First-principles data

## WMoGe4 [Cmmm], (010) surface, 12.3 Å film
HSE results
density of states within about 0.2 eV of the Fermi level: 0.350 states/eV per atom

## PtCoSe4, Al-on-Co substitution (Al_{Co}) in a sheet, sublattice concentration 1/6
r²SCAN results
lattice constant a: 3.534 Å
lattice constant b: 6.104 Å
height between the outermost atoms: 2.925 Å
mean distance from the doped site to its 6 nearest neighbours: 2.543 Å
change in area per atom: 0.693 %

## AuNiLa2Mg4 [Amm2], neutral La interstitial (La_{i}), periodic cell with 32 atoms
HSE results
density of states within about 0.4 eV of the Fermi level: 0.512 states/eV per atom

## BiInSc4N2 [P-6m2]
HSE results
density of states within about 0.2 eV of the Fermi level: 0.411 states/eV per atom

## In4PAs2Sb [I-42m], Zn-on-In substitution (Zn_{In}), sublattice concentration 1/16
r²SCAN results
substitution energy: 0.70 eV

## ordered ZrS1.5Se0.5 [Pmn21], 2D form, 4-layer
HSEsol results
remark: doubtful
ionization energy: 6.71 eV
experiment: ZrS1.5Se0.5 (alloy, P-3m1): ionisation energy 6.74 eV ((001) face, photoemission threshold)

## corundum-type vanadium sesquioxide, (10-11)-oriented surface, 7.9 Å thick film
r²SCAN+D3(BJ) results
density of states within about 0.2 eV of the Fermi level: 0.310 states/eV per atom
spin polarisation near the Fermi level: 100 %
largest spin moment on one atom: 1.792 μB

## InZnAg2 [I4/mmm], Au-on-Ag substitution (Au_{Ag}), sublattice concentration 1/16
PET-OMat-S (machine-learned potential) results
substitution energy: -0.31 eV

## V3Cr2Ru [P4/mmm], (101) surface, 11.0 Å film
r²SCAN results
mean distance to the nearest neighbour: 2.425 Å
distance between the film's outermost nuclei: 9.726 Å
shortest distance between two atoms: 2.289 Å

## Ca4Au2Ge [R-3m]
GGA-PBEsol results
calculated band gap: 0.00 eV

## calcium metagermanate wollastonite [P-1]
r²SCAN+D3(BJ)-ATM results
energy of formation: -2.55 eV/atom
experiment: formation enthalpy -1280 kJ/mol, or -2.66 eV/atom (298 K, thermochemical tables)

## Rh6Hf2C [Fm-3m], (111)-oriented surface, 4.6 Å thick film
HSE results
work function: 4.86 eV

## AlHg2AgS4 [I-42m]
GGA-PBEsol results
calculated widest gap near the Fermi level: 0.483 eV
calculated gap between filled and empty levels: 0.483 eV

## SnAl3Sr2 [R-3m], Na-on-Sr substitution (Na_{Sr}), sublattice concentration 1/8
SG4 results
density of states within about 0.4 eV of the Fermi level: 0.428 states/eV per atom

## Ca3STe2 [P63/mmc], (10-10)-oriented surface, 11.0 Å thick film
r²SCAN results
remark: doubtful: the cells may differ in a second way, such as a distortion that only some of them made, so their differences needn't come from the stated change
electron affinity: 3.49 eV

## Ga2Mg3Si3N8 [P-4], neutral Ga vacancy (V_{Ga}) (site 1 of 2), periodic cell with 32 atoms
r²SCAN+D3(BJ)-ATM results
net spin moment of the cell: 3 μB
largest spin moment on one atom: 0.495 μB

## FeMoTi2 [P4/mmm], (110)-oriented surface, 6.4 Å thick film
optPBE-vdW results
net moment: 0.17 μB/atom

## Eu2CN2Cl2 [C2/m], (100)-oriented surface, 9.4 Å thick film
GGA-PBEsol results
largest spin moment on one atom: 6.750 μB

## Al2CuRh3 [P4/mmm], neutral Rh vacancy (V_{Rh}) (14-fold site), periodic cell with 24 atoms
r²SCAN results
mean outward shift of the defect site's first shell of neighbours: -0.005 Å
largest shift of a host atom: 0.027 Å

## Be8Se5O3 [Cm]
DD-RSH-CAM results
onset of strong absorption (10 per μm): 5.172 eV
reflectance at 589 nm: 15.68 %
refractive index at 589 nm: 2.311
extinction coefficient at 589 nm: 0.000
refractive index at 193 nm: 3.302
extinction coefficient at 193 nm: 0.722

## FeMnSc2CGe2 [Cm], (010)-oriented surface, 7.3 Å thick film
DFT-LDA results
density of states within about 0.2 eV of the Fermi level: 0.865 states/eV per atom
spin polarisation near the Fermi level: -10.45 %
largest spin moment on one atom: 2.165 μB

## HfSiO4 [I41/amd]
SCAN results
calculated widest gap near the Fermi level: 5.934 eV
calculated gap between filled and empty levels: 5.934 eV
experiment: HfSiO4 (amorphous): band gap 6.0 eV

## RaSr2F6 [I4/mmm], (100) surface, 6.3 Å film
HLE16 results
calculated smallest direct gap: 6.511 eV

## SnAu2Ba2 [Immm], (010)-oriented surface, 6.4 Å thick film
BEEF-vdW results
calculated smallest direct gap: 0.227 eV

## BiSr4Te2Br [I4/mmm], neutral Br-on-Bi antisite (Br_{Bi}), periodic cell with 32 atoms
HSE results
calculated widest gap near the Fermi level: 1.563 eV
calculated gap between filled and empty levels: 0.000 eV

## ZnBeSe2 [Cm], neutral Be vacancy (V_{Be}) (site 2 of 2), periodic cell with 32 atoms
r²SCAN results
mean outward shift of the defect site's first shell of neighbours: 0.028 Å
largest shift of a host atom: 0.086 Å

## Hg3S2Se [Cc], (010)-oriented surface, 12.7 Å thick film
r²SCAN+D3(BJ)-ATM results
ionization energy: 5.63 eV

## NbW2MoS8 [Pmm2], Fe substituting for W (site 2 of 2), 1 in 4
rev-vdW-DF2 results
lattice constant a: 3.209 Å
lattice constant b: 12.06 Å
lattice constant c: 5.559 Å
mean distance from the doped site to its 6 nearest neighbours: 2.344 Å
change in volume per atom: -1.154 %

## In2La4O [I4/mmm], (100)-oriented surface, 4.9 Å thick film
MACE-MPA-0 (machine-learned potential) results
surface energy: 0.64 J/m2

## PtMo12Si3 [Pmmm], neutral interstitial C (C_{i}), 32 atoms per supercell, pure elements as reference
HSE results
remark: doubtful: it includes the strain energy of another functional's geometry
defect formation energy: 2.80 eV

## Fe2La3N3P2 [I4/mmm]
GGA-PBEsol results
elastic constant C33: 343.2 GPa
elastic constant C44: 83.13 GPa
Poisson's ratio (Hill average): 0.263
longitudinal speed of sound in a polycrystal: 6.491 km/s
transverse speed of sound in a polycrystal: 3.681 km/s
elastic Debye temperature: 494.7 K

## CdZnMg4O6 [C2]
MACE-MPA-0 (machine-learned potential) results
energy of formation: -2.28 eV/atom